First-principles data

| Compound | Symmetry | System | Functional | Remark | top zone-centre optical mode [cm-1] | lab value |
|---|---|---|---|---|---|---|
| Al₂TeSe | P6₃mc, #186 | - | PET-OMAD-S+D3(BJ) (machine-learned potential) | without LO-TO splitting | 444 | - |
| WHf5Cr2N8 | Cm | - | MACE-MPA-0 (machine-learned potential) | not the ground state; doubtful; without LO-TO splitting | 535 | - |
| ceria (CeO₂) | Fm-3m, #225 | +1% biaxial (001) strain at constant perpendicular cell length | DFT (PBEsol) | without LO-TO splitting | 431 | unstrained CeO2 (cubic fluorite, Fm-3m): highest zone-centre phonon 462 cm⁻¹ (powder, Raman spectroscopy) |
| InGaN2 | P-4m2 | - | SevenNet-l3i5+D3(BJ) (machine-learned potential) | without LO-TO splitting | 610 | - |
| zinc aluminum selenide (ZnAl₂Se₄) | - | two-dimensional (2D) nanosheet, in the unit cell of ZnAl₂S₄ | MACE-MPA-0 (machine-learned potential) | without LO-TO splitting | 454 | - |
| Al₂InScN₄ | I-4, #82 | - | DFT (PBEsol) | without LO-TO splitting | 673 | - |
| WNb | Cmmm, #65 | uniaxially strained by +0.75% along [010] | DFT (PBE) | without LO-TO splitting | 225 | - |
| t-selenium | - | - | RPBE+D3 | without LO-TO splitting | 226 | highest zone-centre phonon 237 cm⁻¹ (trigonal selenium, single crystal, A1, Raman) |
| 2H-SiC | P63mc | +1.5% biaxial strain in the (0001) plane | PET-OMat-S (machine-learned potential) | without LO-TO splitting | 792 | unstrained SiC (3-layer polytype, F-43m): highest zone-centre phonon 795 cm⁻¹ (Raman) |
| Ga₃AlAs₂Bi₂ | Cm, #8 | - | DFT (PBEsol) | without LO-TO splitting | 341 | - |
| Zr₂SbN₂ | I4/mmm, #139 | P = 2 GPa | PET-OMat-S (machine-learned potential) | without LO-TO splitting | 670 | - |
| LaNi2Ge2 | I4/mmm | -1% uniaxial strain along [001] | PET-OMat-S (machine-learned potential) | without LO-TO splitting | 234 | - |
| InAl₃P₄ | P-43m, #215 | +1% isotropic strain within the (001) plane | GFN1-xTB (tight binding) | without LO-TO splitting | 355 | - |
| GaInPSb | Pmm2, #25 | - | DFT (PBEsol) | without LO-TO splitting | 299 | - |
| Sn₃STe₂ | P-3m1, #164 | uniaxially strained by -2% along [0001] | SevenNet-0 (machine-learned potential) | without LO-TO splitting | 186 | - |
| LaYSi₂O₇ | C2, #5 | - | DFT (PBEsol) | without LO-TO splitting | 994 | - |